{"formula": "Ge1 S1 Se1", "sg": "P3m1", "xc": "LDA", "formation energy [eV/atom]": -0.27}
{"formula": "YCo3", "sg": "R-3m", "experimental value": "ordered moment = 0.4 μB (single crystal, for Co, polarised neutron diffraction)", "xc": "LDA", "density of states within about 0.4 eV of the Fermi energy [states/eV per atom]": 1.547, "spin polarization near the Fermi level [%]": -33.43, "maximum atom-resolved spin moment [Bohr magnetons]": 1.069}